We ran v2-sregTM on a Nb(i)⁰ center in BaNb5O8 (space group No. 83) (28-atom host supercell) and found that its density of states within about 0.4 eV of the Fermi energy is 0.263 states/eV per atom.
When a Se(O) center (site 1 of 2) in Rh2O3(II)-type iron sesquioxide (on 1 of 24 sublattice sites) is calculated with r2SCAN+rVV10, the calculated highest occupied to lowest unoccupied eigenvalue gap is 0.000 eV.
When Be2Nd2SiO7 (space group No. 113) is calculated with DFT (PBEsol), the a-axis lattice constant is 7.421 Å, the cell parameter along the c axis is 4.834 Å, the ρ_calc is 5.571 g/cm3, the mean distance to the closest neighbouring atom is 1.726 Å and the minimum interatomic distance is 1.568 Å. When Be2Nd2SiO7 (P-421m) is measured, a = 7.47, c = 4.864 Å (diffraction).
When the (1 0 0) face of Ta4W4Mo3 (space group No. 12) (14.3 Å thick) is calculated with r2SCAN+rVV10, the surface energy γ is 3.73 J m-2.
We ran DFT (PBEsol) on CsK2OsO4 (space group No. 119) and found that its V/N is 19.4 A^3/atom.
We ran DFT (PBEsol) on ordered TaW1.5Mo1.5 (space group No. 25) and found that its density of states within about 0.4 eV of the Fermi energy is 0.467 states/eV per atom.
We ran r2SCAN+D3(BJ) on an ultrathin sheet of Y2CI2 (space group No. 166) (2L) and found that its harmonic average of the effective mass of holes over crystal directions is 0.387 mₑ.
We ran hybrid DFT (HSE06) on the (1 0 0) face of La6ZnIn (space group No. 139) (10.6 Å thick) (remark: doubtful: it includes the strain energy of another functional's geometry) and found that its surface energy γ is 0.68 J m-2.
When Se substituting for S (site 2 of 3) in P2S5 (space group C2/c) (1 in 40) is calculated with HSE06+D3, the calculated widest gap in the density of states around EF is 2.653 eV and the calculated highest occupied to lowest unoccupied eigenvalue gap is 2.653 eV.
We ran DFT (r2SCAN) on the (0 0 1) face of Y4Ge2N (space group No. 139) (7.5 Å thick) and found that its mean distance to the closest neighbouring atom is 2.568 Å, its slab thickness d between the centres of the outermost atoms is 4.854 Å and its minimum interatomic distance is 2.287 Å.
We ran HSE06+D3(BJ) on TaW2S3Se3 (space group No. 8) and found that its calculated E_gap is 0.00 eV.
When Ba2La2CoTe2O12 (space group No. 148) is calculated with DFT (PBEsol), the largest single-site spin moment (m_max) is 2.496 μB. In experiments on it, the ordered moment is 0.63 μB (for Co, 1.6 K, powder neutron diffraction).